Simulation summary

Ag2 B1 S3 Tl1 in Pmmn / DFT-r2SCAN / mean atomic volume: 22 Å^3/atom
C1 Lu3 Pb1 in Pm3̄m / DFT-r2SCAN / ρ: 11.51 g/cm3 / crystal binding energy relative to isolated atoms: 5.37 eV per atom / DOS at the Fermi level: 0.43 per eV per atom
CrRhP in P-62m / DFT-PBE / ρ: 7.71 g/cm3 / energy above the convex hull of competing phases: 59 meV/atom / crystal binding energy relative to isolated atoms: 4.98 eV per atom / DOS at the Fermi level: 0.65 per eV per atom
Br2 Ra2 Rb1 Sb1 in P3̄m1 / r2SCAN+rVV10 / computed direct gap Eg^dir: 1.34 eV
Be2 N2 Sr1 in I4/mcm / the RPA on the volume (on PBEsol's orbitals) / RPA equilibrium volume: 11.84 Å^3/atom [lab value: volume = 11.93 Å³/atom (diffraction)]
Fe1 Mg1 Mn1 O6 Os1 in R3 / DFT-r2SCAN / mean atomic volume: 10 Å^3/atom
LiNiIn2 in Fm-3m / derived from the RPA on formation and cohesion (on PBEsol's orbitals) / random-phase approximation (RPA) formation energy E_f normalized per Li atom: -1.11 eV
Cr1 F6 Sr2 in I4/mmm / r2SCAN+U / formation energy per atom: -3.6 eV per atom
Cs3 O16 V7 in R3m / r2SCAN+U / net spin moment: 0.2 μB/atom
barium digermanide in Cmmm / DFT-r2SCAN / bulk elastic modulus: 42 GPa
C6 I1 Li1 in P3 / DFT-r2SCAN / ρ: 2.94 g/cm3 / energy above the convex hull of competing phases: 24 meV/atom / crystal binding energy relative to isolated atoms: 6.39 eV per atom / DOS at the Fermi level: 0.00 per eV per atom
N5 Ti4 in I4/m / DFT-PBE / net spin moment: 0.0 μB/atom
bismuth chloride in P6₃ / r2SCAN+rVV10 / ρ: 5.10 g/cm3 / energy above the convex hull of competing phases: 8 meV/atom / crystal binding energy relative to isolated atoms: 2.80 eV per atom [lab value: BiCl3 (phase not stated): density = 4.7 g/cm³ (298 K), cohesive energy = 2.47 eV per atom (heats of formation)]
BaReF6 in R-3 / DFT-r2SCAN / formation energy per atom: -3.1 eV per atom
C1 Co2 Ga1 Sr2 in Immm / DFT-r2SCAN / maximum magnetic moment on an individual atom: 1.12 μ_B / net magnetization: 0.00 T / unsigned degree of spin polarisation at EF: 0.0 % / energy change from FM to the most stable non-FM ordering: -78 meV per magnetic atom
cubic double perovskite Ba₂HoOsO₆ / DFT-r2SCAN / formation energy per atom: -2.8 eV per atom